First-principles data

With r2SCAN+U and HSE06, we obtain for monoclinic SrCa3V4O12 [Pm] (remark: signs depend on the cell's orientation) a piezoelectric coefficient e31 of 1.48 C/m², a piezoelectric coefficient e32 of -0.33 C/m², a piezoelectric coefficient e33 of 0.40 C/m² and a piezoelectric coefficient e35 of -0.17 C/m².
Calculations on holes in orthorhombic Rb2SiAs2 [Ibam] with r2SCAN with spin–orbit coupling yield a Seebeck coefficient (1e+18 cm⁻³ doping, 300 K) of 511 μV/K, a Seebeck coefficient (1e+19 cm⁻³ doping, 300 K) of 315 μV/K, a Seebeck coefficient (1e+20 cm⁻³ doping, 300 K) of 143 μV/K and a Seebeck coefficient (1e+21 cm⁻³ doping, 300 K) of 51 μV/K.
With DFT-HSE06, we obtain for the B 1s core level of wurtzite BP [P63mc] a VBM-referenced binding energy (BE) of 187.80 eV.
With HSE06 with spin–orbit coupling, we obtain for electrons in orthorhombic Sr3Sn2O7 [Cmcm] a Seebeck coefficient (1e+18 cm⁻³ doping, 300 K) of -377 μV/K, a Seebeck coefficient (1e+19 cm⁻³ doping, 300 K) of -189 μV/K and a Seebeck coefficient (1e+20 cm⁻³ doping, 300 K) of -58 μV/K.
Calculations on cubic Ba2ZnWO6 [Fm-3m] (calculated at 300 K) with DFT-r2SCAN yield a cubic-to-harmonic force ratio in percent at classical thermal displacements of 16, a 4ph percentage of the scattering rate of heat-carrying modes of 12 and a percent of lattice heat conduction due to interband phonon tunneling of 7.
With r2SCAN and HSE06, we obtain for monoclinic CuGeTeO6 [C2/c] a static dielectric constant κ of 10.
With DFT-r2SCAN, we obtain for orthorhombic SrZrF6 [Cmme] (remark: has imaginary modes) a static dielectric constant κ of 11.
With DFT-r2SCAN, we obtain for Sr3V2O8 [R-3m] a closest V–O contact distance of 1.69 Å and a closest Sr–O contact distance of 2.41 Å.
Calculations on cubic K3AsSe3 [P213] with r2SCAN+rVV10 yield a mean K on-site force constant of 32 N/m, a mean As on-site force constant of 155 N/m and a mean Se on-site force constant of 79 N/m.
With DFT-r2SCAN, we obtain for tetragonal BaAg2GeS4 [I-42m] a Kurtz–Perry effective second-harmonic generation coefficient d_KP of 7.52 pm/V, a maximum SHG coefficient d for parallel pump and harmonic polarizations of 10.3 pm/V and a Miller δ of 0.060 pm/V.
With DFT-r2SCAN, we obtain for SmRhO3 [Pnma] a mean Sm on-site force constant of 216 N/m, a mean Rh on-site force constant of 442 N/m and a mean O on-site force constant of 199 N/m.
With DFT-r2SCAN, we obtain for triclinic Mg2B2O5 [P-1] (calculated at 600 K) a lattice thermal conductivity along the a axis within a single 100 nm grain of 5.1 W m-1 K-1, a b-axis κ_ph within one 100 nm crystallite of 4.5 W m-1 K-1 and a κ_L along c in a single 100 nm grain of 4.1 W m-1 K-1.
With r2SCAN+rVV10, we obtain for tetragonal BaIn2Se4 [I422] (calculated at 300 K) a cubic-to-harmonic force ratio in percent at classical thermal displacements of 20, a 4ph percentage of the scattering rate of heat-carrying modes of 10 and a percent of lattice heat conduction due to interband phonon tunneling of 5.
Calculations on bulk Janus 3R-MoSeS with HSE06 with spin–orbit coupling yield a Seebeck coefficient at zero doping and 900 K with 1/τ(E) ∝ DOS(E) of 609 μV/K.
Calculations on trigonal Ca2(CN2)F2 [P-3m1] (calculated at 600 K) with DFT-r2SCAN yield a cubic-to-harmonic force ratio in percent at classical thermal displacements of 24, a 4ph percentage of the scattering rate of heat-carrying modes of 34 and a percent of lattice heat conduction due to interband phonon tunneling of 16.
Calculations on tetragonal CuMg2AlSe4 [I-42m] with DFT-r2SCAN yield a specific heat at constant volume at 298 K of 0.403 J/(g K).
With DFT-r2SCAN, we obtain for Zn2SiO4-II (remark: signs depend on the cell's orientation) a d14 coefficient for second-harmonic generation of 0.22 pm/V.
Calculations on triclinic AsOF3 [P1] with r2SCAN and r2SCAN+rVV10 yield an optical dielectric constant of 2.31, a phonon contribution to the static permittivity of 2.17, an index of refraction of 1.52, a Δn of 0.141, a reflectance R (hν < E_g) of 0.043 and an electronic polarizability of 4.61 Å³ per formula unit.
With HSE06 with spin–orbit coupling, we obtain for electrons in triclinic C6H6CdN4O4 [P-1] (remark: The electrons are so heavy that they may hop rather than move in bands, which the calculation assumes) a peak τ-scaled power factor σS²/τ at 300 K of 4.9 ×10¹⁰ W/(m K² s), a peak τ-scaled power factor σS²/τ at 600 K of 4.0 ×10¹⁰ W/(m K² s) and a peak τ-scaled power factor σS²/τ at 900 K of 4.4 ×10¹⁰ W/(m K² s).
With r2SCAN with spin–orbit coupling, we obtain for electrons in trigonal Mg3Cu2Zn2P4 [P-3m1] (remark: The undoped crystal's own electrons and holes change the coefficient by 10 μV/K or more up to 10²⁰ per cm³ at 300 K, up to 10²⁰ at 600 K and up to 10²⁰ at 900 K, and the second set's often at heavier doping and lower temperature too. Those values hang on the overlap, and on giving electrons and holes the same relaxation time. r2SCAN can close a real gap. HSE06 gives these bands a gap of 0.13 eV) a Seebeck coefficient (1e+18 cm⁻³ doping, 600 K) of -13 μV/K, a Seebeck coefficient (1e+19 cm⁻³ doping, 600 K) of -16 μV/K, a Seebeck coefficient (1e+20 cm⁻³ doping, 600 K) of -41 μV/K and a Seebeck coefficient (1e+21 cm⁻³ doping, 600 K) of -52 μV/K.
With DFT-r2SCAN, we obtain for tetragonal Ir3Si [I4/mcm] (calculated at 300 K) a median phonon mean free path for heat conduction of 9.1 nm, a median v_g of heat-carrying phonons of 1.9 km/s and a median phonon scattering time for heat-carrying modes of 5.4 ps.
Calculations on orthorhombic Ba2SiO4 [Pnma] with DFT-r2SCAN yield a volume of 19 Å³/atom. As measured, it has a volume of 15.84 Å³/atom (diffraction).
With r2SCAN+U, we obtain for triclinic SrCo2(AsO4)2 [P-1] a volume of 13 Å³/atom. As measured, it has a volume of 12.70 Å³/atom (diffraction).
Calculations on BaMn2Ti2O7 [Imm2] with r2SCAN+U yield a spontaneous polarization P_s of 92.3 μC cm⁻², an upper limit of the energy barrier to polarisation reversal of 33.4 meV/atom, a potential-well depth of the polar phase (upper limit) of 33.4 meV/atom, an upper bound on the theoretical polarization switching field of 17.3 MV/cm and a nonpolar reference energy per atom above the polar state of 33.4 meV/atom.